Calculated properties

We ran PBEsol+DMFT on Hf2MnCo3 (space group R-3m) and found that its theoretical band gap is 0.0 eV.
We ran r2SCAN on CdZn2O3 (100) (space group I-4m2, #119) (9.9 Å thin film) and found that its theoretical band gap is 0.9 eV.
When YAgSe2 (001) (space group P212121, #19) (6.8 Å thin film) is calculated with HSE06, the theoretical band gap is 3.2 eV.
We ran r2SCAN on cobalt (space group R-3m, #166) and found that its theoretical band gap is 0.0 eV. As measured, Co (P63/mmc) has a band gap of 0 eV (a metal, no gap).
When VPd6Cu5 (010) (space group Cmmm, #65) (17.5 Å thin film) is calculated with PBEsol, the theoretical band gap is 0.0 eV.
When a film, in (11-20) orientation, of Ga4N3P (slab thickness of about 8 Å, indexed in the ordered cell, P atoms nearest the surface replaced with Sb) is calculated with HSE12, the theoretical band gap is 1.5 eV.
When a film, in (010) orientation, of V3W3Cr2 (t_film ≈ 8 Å, surface ∥ parent {110}_tet, Mo replacing the outermost V) is calculated with r2SCAN, the theoretical band gap is 0.0 eV.
We ran HSE06 on a film, in (100) orientation, of Pd8CuIn2 (with a thickness of about 13 Å, orientation given in the ordered crystal's own axes) and found that its theoretical band gap is 0.0 eV.
We ran LDA on Mg2HgSe3 (space group Cc, #9) and found that its theoretical band gap is 1.0 eV.
We ran PBEsol+DMFT on Y2RuCo (110) (space group Fm-3m, #225) (7.1 Å thin film) and found that its theoretical band gap is 0.0 eV.
When Pt2AuGa2 (100) (space group P4/mbm, #127) (3.7 Å thin film) is calculated with r2SCAN, the theoretical band gap is 0.0 eV.
We ran HSE06 on Zn2WO4 (001) (space group C2/c, #15) (10.8 Å thin film) (remark: doubtful: this method may have relaxed the cell to another structure than the given one) and found that its theoretical band gap is 2.6 eV.
When PdCo2Ge2 (space group P4/mbm, #127) is calculated with HISS, the theoretical band gap is 0.0 eV.
When Al5P2Sb3 (space group Imm2, #44) is calculated with r2SCAN, the theoretical band gap is 0.7 eV.
When CaThBr6 (space group Pmma) is calculated with LDA, the theoretical band gap is 2.1 eV.
When a free-standing 2D crystal of NbSe2Br2 (space group C2/m, #12) (2-layer slab) is calculated with HISS+SOC, the theoretical band gap is 2.4 eV.
We ran PBEsol+DMFT on YTi2Ru3 (space group P4/mmm, #123) and found that its theoretical band gap is 0.0 eV.
We ran HSEsol on quicklime and found that its theoretical band gap is 5.2 eV. Measurements on it find a band gap of 7.0 eV.
We ran HSE06 on Y2LuScO6 (010) (space group P21/c, #14) (10.9 Å thin film) and found that its theoretical band gap is 4.7 eV.
We ran PBEsol on LiAl5S4Se4 (space group P-42m) and found that its theoretical band gap is 2.3 eV.
We ran r2SCAN+SOC on the (001) surface of RhPt2Pd8 (space group C2/m) (11.8 Å film) and found that its theoretical band gap is 0.0 eV.
We ran HSE12s on YScRhPt (space group P4mm) and found that its theoretical band gap is 0.0 eV.
We ran optB88-vdW on rocksalt tin monoselenide (110) (12.6 Å thin film) and found that its theoretical band gap is 0.6 eV. As measured, SnSe (Pnma) has a band gap of 0.92 eV (single crystal, grown by chemical vapour transport).
We ran HSE06 on the (010) surface of RbAu2PSe4 (space group I222) (12.0 Å film) and found that its theoretical band gap is 2.6 eV.